r²SCAN gives Zn2MoO4(TeO3) (space group P21) a cohesive energy of 4.49 eV atom⁻¹. r2SCAN+rVV10 with independent particles and HSE06's gap gives orthorhombic copper metagermanate (lattice parameters and atomic positions from r2SCAN+rVV10) a high-frequency dielectric constant of 3.58. As measured, CuGeO3 (Pmma) has an electronic permittivity of 3 (along y, axis labelled y in source). PBE+D3 predicts that pyrite-type osmium diselenide has a length of lattice vector a of 5.956 Å. As measured, it has a = 5.945 Å (pyrite type). revPBE+D3 gives rocksalt lead monotelluride a v_L of 3.10 km/s, a transverse sound speed c_T of 1.81 km/s and a Debye temperature of 173 K. Experimentally, PbTe (Fm-3m) has a longitudinal speed of sound of 2900 m/s (NaCl type), a transverse speed of sound of 1610 m/s (rock-salt, ultrasonic) and a Debye temperature of 127 K (NaCl type, 298 K, diffraction, X-ray Debye-Waller factors). SCAN predicts that monoclinic perovskite bismuth manganese trioxide (space group #15) (remark: without LO-TO splitting) has a maximum zone-center phonon frequency (no LO-TO splitting) of 586 cm^-1. Experiment gives BiMnO3 (C2/c) a highest zone-centre phonon of 635 cm⁻¹ (monoclinic distorted perovskite, single crystal, 300 K, Raman). MS2 predicts that Sr2ZnSn2OS6 (space group #113) has a ΔE_f of -1.3 eV atom⁻¹. r2SCAN+rVV10 gives antifluorite sodium monosulfide (space group #225) a cohesive energy of 3.05 eV atom⁻¹. Experiment gives Na2S (Fm-3m) a cohesive energy of 2.94 eV per atom (heats of formation). r²SCAN gives 1T-germanium(II) iodide a ΔE_f of -0.3 eV atom⁻¹. Experiment gives it a formation enthalpy of -88.002 kJ/mol (298 K). PBE predicts that CsCl-type LaAg (space group #221) has a stiffness matrix element C33 of 60.7 GPa, a stiffness matrix element C44 of 21.8 GPa and a stiffness matrix element C66 of 21.8 GPa. Experimentally, LaAg (Pm-3m) has a C44 of 20.9 GPa (270 K, elastic constant measurement). MS2 gives niobium iron antimonide half-Heusler an incompressibility of 181 GPa. SCAN gives Sn4As3 (space group R-3m) a length of lattice vector a of 4.102 Å and a lattice constant c of 36.229 Å. Measurements on it find a = 4.09, c = 36.06 Å (laitakarite type). r2SCAN0 gives tetragonal zircon bismuth vanadium tetraoxide a calculated E_g (direct) of 4.76 eV. PBE0 gives rutile ruthenia a ΔE_f of -1.1 eV atom⁻¹. In the lab, RuO2 (P42/mnm) shows a formation enthalpy of -305 kJ/mol (tetragonal, 298 K). MS2 predicts that Bi3(TeO6)(BO3) (space group P63) has a ΔE_f of -1.5 eV atom⁻¹. B3LYP gives fluorite-type strontium difluoride a ν_TO(Γ) of 204 cm^-1. Measurements on it find a zone-centre TO phonon of 217 cm⁻¹ (fluorite, infrared-active F1u mode). r2SCAN+rVV10 predicts that sodium beta-alumina (NaAl11O17) has a volume of 10 Å3/atom. When it is measured, the volume is 10.53 Å³/atom (diffraction). r²SCAN predicts that the potassium gadolinium fluoride K3GdF6 (space group #14) has a Gd spin moment of 6.83 μB. revPBE gives double perovskite Ca2AlNbO6 a calculated bandgap of 3.5 eV. r2SCANh gives hcp Cd (space group P63/mmc) a Debye temperature of 218 K. Experimentally, it has a Debye temperature of 209 K (compiled low-temperature limit). B3LYP gives gallium monophosphide an incompressibility of 78 GPa. Experimentally, GaP (F-43m) has a bulk modulus of 87.5 GPa (zinc blende, single crystal, single-crystal XRD in diamond anvil cell). r2SCANh predicts that terbium tetraboride (space group #127) has a length of lattice vector a of 7.101 Å and a lattice constant c of 4.022 Å. In experiments on it, a = 7.118, c = 4.029 Å (tetragonal). AM05 predicts that PtPb intermetallic (space group #194) has a ΔE_f of -0.2 eV atom⁻¹. Experiment gives PtPb (P63/mmc) a formation enthalpy of -69.39 kJ/mol (high-temperature direct synthesis calorimetry). rev-vdW-DF2 predicts that rocksalt potassium iodide has an incompressibility of 13 GPa. When it is measured, the bulk modulus is 12.2 GPa. vdW-DF-cx predicts that L12 LiAl3 has a stiffness matrix element C33 of 134 GPa, a stiffness matrix element C44 of 40.1 GPa and a stiffness matrix element C66 of 40.1 GPa. G0W0 and the Bethe-Salpeter equation, for the lowest exciton, which may be dark or indirect gives antifluorite disodium telluride (lattice parameters and atomic positions from r2SCAN+rVV10) a calculated optical band gap of 3.76 eV. PBEsol gives zinc monoxide an incompressibility of 145 GPa. Experimentally, ZnO (P63mc) has a bulk modulus of 143.5 GPa (zincite, single crystal, 298 K, adiabatic). BEEF-vdW gives α-MgH2 (space group P42/mnm) a volume of 10 Å3/atom. Measurements on it find a volume of 10.27 Å³/atom (diffraction). PBE+D3 predicts that chalcopyrite silver thioaluminate has a calculated E_g (direct) of 1.99 eV. As measured, it has a band gap of 3.13 eV (chalcopyrite). r2SCAN, corrected for spin-orbit coupling gives A15 Zr3Au a ΔE_f of -0.4 eV atom⁻¹. rev-vdW-DF2 predicts that B20 RuGe (space group P213) has a volume of 14 Å3/atom. HSE06, corrected for spin-orbit coupling gives NbSbO4 (space group Pna21) a calculated bandgap of 3.7 eV. When NbSbO4 (Pna21) is measured, the band gap is 3.1 eV (powder). revPBE+D3 gives CsCl-type TmZn a ΔE_f of -0.3 eV atom⁻¹.